ScBiSb2Te6 (R3m), Hf substituting for Bi, 1 in 4 by EV93 -> net spin magnetic moment per cell 0.988 Bohr magnetons, highest spin moment of any atom 0.322 Bohr magnetons
Cd3MgSe2Te2 (P3m1, #156), V_Te[0] (site 3 of 4), 48-atom cell by optPBE-vdW -> computed largest gap near EF 0.300 eV, computed occupied-unoccupied gap 0.300 eV
wolframite-type NbScO4, Si_O (next to 2 Nb and 1 Sc), 12.5% Si by HSE06 hybrid DFT -> computed largest gap near EF 2.135 eV, computed occupied-unoccupied gap 1.512 eV; vs experiment: NbScO4 (P2/c): optical gap = 4.8 eV (from a fit with excitons, not a Tauc plot, at room temperature, by diffuse reflectance, on a powder)
Ta5WRu4 (P4/mmm), (110) surface, 4.5 Å film by PBEsol+DMFT -> computed band gap 0.00 eV
thallium cadmium bromide TlCdBr3 (Pnma, #62) by r2SCAN meta-GGA -> mean atomic volume 30.6 Å³ per atom; vs experiment: volume = 29.86 Å³/atom (diffraction)
titanium tin telluride Ti4SnTe8 (F-43m, #216), (0 0 1) slab, 16.9 Å film by DFT (PBEsol) -> computed band gap 0.00 eV
SnCdSiO5 (C2/c, #15), V_Cd[0], 48-atom cell, from the pure elements by r2SCAN+rVV10 -> formation enthalpy 6.35 eV
AlGa3PAs3 (P3m1, #156), (11-20) slab, 7.9 Å film by r2SCAN+D4 -> electron affinity 3.78 eV
intermetallic Mg2ScZn (P4mm, #99) by DFT (PBEsol) -> Debye temperature from elastic constants 375.6 K
geikielite (MgTiO3) (R-3) by PBEsol+U -> mean atomic volume 10.4 Å³ per atom; vs experiment: volume = 10.25 Å³/atom (diffraction)
reidite (ZrSiO4) by M06-SX -> computed largest gap near EF 6.671 eV, computed occupied-unoccupied gap 6.671 eV; vs experiment: ZrSiO4 (body-centred tetragonal, I41/amd): band gap = 6.5 eV (approximate)
CaZn2AlSn (F222) by HSE06 hybrid DFT -> mean atomic volume 21.3 Å³ per atom
HgCdSSe (P3m1, #156), (11-20) slab, 4.2 Å film by HSE06 hybrid DFT -> computed band gap 2.72 eV
yttrium iridium silicide YIrSi3 (I4mm, #107), (1 0 0) slab, 4.2 Å film by HSE06 hybrid DFT -> average DOS within approximately ±0.2 eV of the Fermi level 0.468 states/eV per atom
strontium hafnium bismuth oxide Sr2HfBiO6 (P21/c, #14) by DFT (PBEsol) (remark: doubtful: a missing or small moment may come from starting with too little spin, or none) -> average DOS within approximately ±0.4 eV of the Fermi level 0.215 states/eV per atom
Cs2GeF2Cl4 (I4/mmm, #139) by r2SCAN meta-GGA -> electron band mass 0.76 m0
Ta5TiC5Si (Cm), neutral H interstitial, 36-atom cell by r2SCAN+SOC -> average DOS within approximately ±0.4 eV of the Fermi level 0.311 states/eV per atom
CuY3GeSe7 (P63, #173), Mn_Cu, 1 in 4 by r2SCAN meta-GGA -> a 10.16 angstrom, lattice constant c 6.382 angstrom, average distance from the impurity site to the 3 nearest atoms 2.512 angstrom, lattice volume change on a per-atom basis 1.112 %
intermetallic TaIrCuNi3 (R3m, #160) by HSE06 hybrid DFT -> mean atomic volume 12.1 Å³ per atom
calcium silver sulfide CaAg2S2 (P-3m1, #164), (11-20) slab, 6.2 Å film by r2SCAN meta-GGA -> surface energy 0.71 J/m2
intermetallic MgPd6Zn5 (Cmmm, #65) by r2SCAN meta-GGA -> ΔEf -0.62 eV per atom
intermetallic RuCo6 (R-3, #148) by r2SCAN meta-GGA -> ΔEf 0.05 eV per atom
AlGaBN3 (P21, #4), V_Ga[0], 36-atom cell, from the pure elements by r2SCAN meta-GGA -> formation enthalpy 6.11 eV
indium aluminum antimonide InAl5Sb6 (Pm, #6), Sn_Sb (site 6 of 6), 1 in 12 by r2SCAN+rVV10 (remark: doubtful: it includes the strain energy of another functional's geometry) -> substitution energy 1.27 eV